Calculated properties

Compound  Symmetry  System  Theory  Remark  Result  experimental value
rocksalt OZn(110) slab  -  7.7 Å thick film  PBE  -  electron work function 5.0 eV  OZn (P63mc): work function = 4.65 eV
Fe3Ni  Fm-3m  neutral Fe vacancy (next to 4 Fe and 4 Ni), 32-atom cell, Fe-rich  PBEsol  -  defect formation enthalpy ΔH_f 1.6 eV  -
NbTi3Si2Ge2  Pm  Ga substituting for Si (site 1 of 2), 1 in 8  PET-OMat-S (machine-learned potential)  -  ΔE_sub 0.2 eV  -
IrO5W  Pm  -  r²SCAN  -  net magnetic moment μ 0.0 μB/atom  -
NbSTe  R3m  nanosheet, 2 ML  rev-vdW-DF2  doubtful  electron work function 5.1 eV  -
HfO4Ti  P21  -  PBEsol  -  ΔH_f -3.3 eV/atom  HfO4Ti (orthorhombic alpha-PbO2 type, disordered, Pbcn): formation enthalpy = -3.513 eV/atom (powder, 298 K, oxide-melt solution calorimetry with tabulated oxide enthalpies)
C15 Laves phase BaPd2  Fd-3m  -  SCAN  -  density of electronic states g(E) within roughly 0.4 eV on either side of the Fermi level 0.244 states/eV per atom  -
C2GeSi  P-4m2  B_C center (next to 4 Si), site fraction 1/16  PBEsol  -  calculated largest energy gap near the Fermi level 1.036 eV; calculated gap between the highest occupied and lowest unoccupied levels 0.000 eV  -
BCo3(100) slab  Pnma  7.6 Å thick film  PBEsol  -  density of electronic states g(E) within roughly 0.2 eV on either side of the Fermi level 0.997 states/eV per atom; spin polarization near E_F -60.69 %; largest atomic spin magnetic moment 1.552 Bohr magnetons  -
NbW2  Fmmm  -  SevenNet-0 (machine-learned potential)  -  average volume per atom 17 Å³ per atom  -
Al2InN6Sc3  Pmm2  -  PBEsol  -  ρ 5.087 g/cm^3; average distance from each atom to its closest neighbor 2.126 Å; unit cell dimension a 3.081 Å; cell length b 4.447 Å; unit cell dimension c 9.239 Å; average distance between In and its 6 nearest neighbours 2.260 Å  -
PbSi2Ge3  Imm2  (010) surface, 6.1 Å film  PET-OMat-S (machine-learned potential)  -  specific surface energy 0.8 J m-2  -
WN2  P-6m2  (11-20) surface, 5.8 Å film  HSEsol  -  calculated electronic band gap 0.0 eV  -
Hg5Se2Te3(100) slab  Imm2  6.9 Å thick film  PBE  -  average distance from each atom to its closest neighbor 2.725 Å; film thickness t from the outermost nuclear positions 5.067 Å; minimum distance between any two atoms 2.642 Å  -
CoGeNiSi(010) slab  Pmc21  11.6 Å thick film  PBEsol  -  electron work function 4.4 eV  -
MgCd5  P-62m  -  PBEsol  -  average volume per atom 21 Å³ per atom  -
MoSeS  P-3m1  Bi substituting for Mo (next to 6 S), 8.33% Bi  PBE+D3(BJ)  -  unit cell dimension a 3.281 Å; unit cell dimension c 24.59 Å; average distance from the dopant site to its 6 nearest neighbors 2.717 Å; per-atom volume change ΔV/V_0 3.514 %  -
SSe  C2  -  MACE-MPA-0+D3(BJ) (machine-learned potential)  doubtful: it relaxed to a cell whose proportions differ from the given one's by over 8%  bulk modulus 16 GPa  -
TaWMoSi6  Fmm2  neutral Si vacancy (next to 3 Mo, 5 Si, 1 Ta and 1 W), 27-atom cell  BLYP  doubtful: the average over energy may be far from the value at the Fermi level itself, and can even change the other way  density of electronic states g(E) within roughly 0.4 eV on either side of the Fermi level 0.360 states/eV per atom  -
Ba2O6TeZn  Fm-3m  -  PBEsol  -  bulk modulus 132 GPa  Ba2O6TeZn (12-layer polytype, R-3m): bulk modulus = 108 GPa (powder, synchrotron X-ray diffraction in a diamond anvil cell with neon)
Re2TaTi  Fm-3m  -  PBE  -  density of electronic states g(E) within roughly 0.4 eV on either side of the Fermi level 0.540 states/eV per atom  -
SSeTa4  P4mm  P_S center, site fraction 1/4  PBEsol  -  density of electronic states g(E) within roughly 0.4 eV on either side of the Fermi level 0.480 states/eV per atom  -
O4SiSn(110) slab  I41/amd  9.3 Å thick film  PBE+D3(BJ)  -  ionisation energy 7.9 eV  -
Al2BiSbW2  Amm2  -  PBE  -  ρ 11.49 g/cm^3; average distance from each atom to its closest neighbor 2.803 Å; average distance between Bi and its 10 nearest neighbours 2.919 Å; average distance between Sb and its 10 nearest neighbours 2.910 Å  -